Simulation summary

Crystal  Space group  Case  Method  Remark  Result  experiment
GeS  -  As substituting for S in a sheet, 1 in 16  HSE06  doubtful  cell spin magnetic moment 1 μ_B  -
ScInAlGaO6  R3  -  SevenNet-0 (machine-learned potential)  -  excess enthalpy over a mechanical mixture of R3 ScInAl2O6 and R3 ScInGa2O6 0.896 meV atom⁻¹  -
Pt2GeSi  Pmc21  (010) surface, 18.1 Å film  WC  doubtful: it includes the strain energy of another functional's geometry  γ_surf 1.9 J/m^2  -
(11-20) ordered PbSe0.5Te0.5 surface  R-3m  4.4 Å film  LDA  -  electron affinity (EA) 3.7 eV  -
BiSbSe2Te  R3m  freestanding sheet, 1 layer  PET-OMat-S+D3(BJ) (machine-learned potential)  -  formation enthalpy -0.2 eV/atom  -
ZrTiAl2Sb2  F222  substitutional As impurity at the Sb site (As_Sb), 25% As  LDA (VWN)  -  N(E) within ~0.4 eV of E_F 0.476 states/eV per atom  -
Mn2SbBi  P-6m2  (11-20) surface, 8.4 Å film  PW91  -  magnetization M 1.8 μB/atom  -
W3MoS6Te2  Pm  -  PBE+D3(BJ)  -  electron effective mass 0.60 mₑ  -
GeIn2Te4  -  substitutional I impurity at the Te site (I_Te) (3-fold site) in a sheet, 1 in 16  r2SCAN  doubtful  substitution energy E_sub -0.7 eV  -
Co2Pd  P-3m1  substitutional Ga impurity at the Co site (Ga_Co), under -1% of biaxial strain in the (0001) plane ({111} on the underlying cubic axes), 25% Ga  PW91  -  N(E) within ~0.4 eV of E_F 0.951 states/eV per atom; spin polarization ratio near the Fermi energy -50.87 %; cell spin magnetic moment 5.22 μ_B; maximum local spin moment 1.791 μ_B  -
(11-20) ilmenite sodium metaantimonate surface  R-3  8.0 Å film  HSE06  -  ionization potential 8.1 eV  -
brookite TiO2  Pbca  (010) surface, 9.2 Å film  PBEsol  -  calculated direct band gap 2.645 eV  bulk TiO2 (brookite, Pbca): band gap = 3.0 eV
(100) K2NiAs2 surface  Cmcm  6.4 Å film  LDA  -  ionization potential 2.0 eV  -
B2PN  -  sheet  r²SCANh  -  electron affinity (EA) 2.7 eV  -
(001) rock-salt caesium chloride surface  Fm-3m  14.2 Å film  HSE06  -  calculated direct band gap 5.761 eV  bulk CsCl (Pm-3m): band gap = 8.2 eV
HfNbN2  P-6m2  -  WC  -  N(E) within ~0.4 eV of E_F 0.353 states/eV per atom  -
Sb2SeTe2  R3m  -  HSEsol  -  calculated direct band gap 0.284 eV  Sb2SeTe2 (alloy, R-3m): band gap = 0.42 eV (98 K, FTIR)
CdSnO3 (cadmium metastannate)  R32  -  PBEsol  -  bulk modulus K 153 GPa  CdSnO3 (phase not stated): bulk modulus = 185 GPa
MnRh  Pm-3m  -  PET-OMat-S (machine-learned potential)  -  cell volume per atom 14 Å³ per atom  volume = 14.10 Å³/atom (diffraction)
PdNi  C2/m  (100) surface, 13.0 Å film  PBE  -  magnetization M 0.6 μB/atom  -
(11-20) BAlN2 surface  P3m1  4.3 Å film  PBEsol  -  calculated direct band gap 1.940 eV  -
Nb4C2PS  P-6m2  -  PET-OMAD-S (machine-learned potential)  -  min. optical phonon freq. at Γ (imag. as negative) 99.95 1/cm  -
KRbAgAlF6  F-43m  -  PBEsol  -  Voigt–Reuss–Hill shear modulus 14.98 GPa; Young's modulus (Voigt–Reuss–Hill average) 41.22 GPa; largest normal-mode wavenumber at the simulation cell's Brillouin-zone center 555.6 1/cm; ν_H 0.376; polycrystalline longitudinal sound velocity 4.263 km/s; aggregate shear-wave velocity V_S 1.900 km/s  -
(11-20) ordered ZnS0.5Te0.5 surface  P3m1  4.0 Å film  revPBE  -  γ_surf 0.1 J/m^2  -
(010) NaCd surface  Pmmn  7.8 Å film  PBEsol  -  vacuum work function 3.0 eV  -
(110) CsCl-type HfCo surface  -  13.4 Å film  PBE  -  vacuum work function 4.0 eV  -
(010) Hf2Ti2NbN5 surface  Imm2  4.4 Å film  PBE  -  vacuum work function 2.6 eV  -
TiPdSi2  P2_1/m  substitutional Nb impurity at the Ti site (Nb_Ti), 25% Nb  PBEsol  -  unit cell dimension a 4.861 Å; unit-cell parameter b 3.497 Å; cell length c 6.949 Å; doped-site bond distance d_avg, averaged over the 7 nearest neighbours 2.644 Å; per-atom volume change ΔV/V_0 0.402 %  -
(010) orthorhombic copper germanium selenide surface  Imm2  5.9 Å film  LDA  doubtful: it includes the strain energy of another functional's geometry  γ_surf 0.4 J/m^2  -
MgBe2As2  P-3m1  neutral Be-on-Mg antisite, 45-atom cell, from the pure elements  LDA  -  defect formation energy 1.9 eV  -
CaC2 (calcium dicarbide)  I4/mmm  (001)-oriented surface, 15.8 Å film  PBEsol  -  ionization potential 6.1 eV  -
Zn2Al5  C2/m  -  r²SCAN+rVV10  -  N(E) within ~0.4 eV of E_F 0.330 states/eV per atom  -